DFT results

According to DFT (LDA), GaAlO3 (space group Cm, #8) has a calculated bandgap energy of 2.76 eV. In experiments on GaAlO3 (alloy, R-3c), the band gap is 6.45 eV (film, XPS energy-loss onset). According to PW91, copper(II) selenide (space group Fm-3m, #225) (remark: doubtful: it includes the strain energy of another functional's geometry) has an E − E(P63/mmc) of 70.99 meV per atom. According to GW (G0W0@PBE), cadmium telluride (under uniaxial strain of +1% in the [111] direction) has a calculated bandgap energy of 1.40 eV. Experiment gives unstrained CdTe (cubic, F-43m) a band gap of 1.45 eV. According to DFT-PBE, MgCdZn2O4 (space group R3m, #160) (+0.75% biaxial strain parallel to (0001)) has a harmonic average of the effective mass of holes over crystal directions of 0.580 m_e, a strain energy per atom of 0.789 meV per atom and an average in-plane stress (σxx + σyy)/2 (tensile > 0) of 1.412 GPa.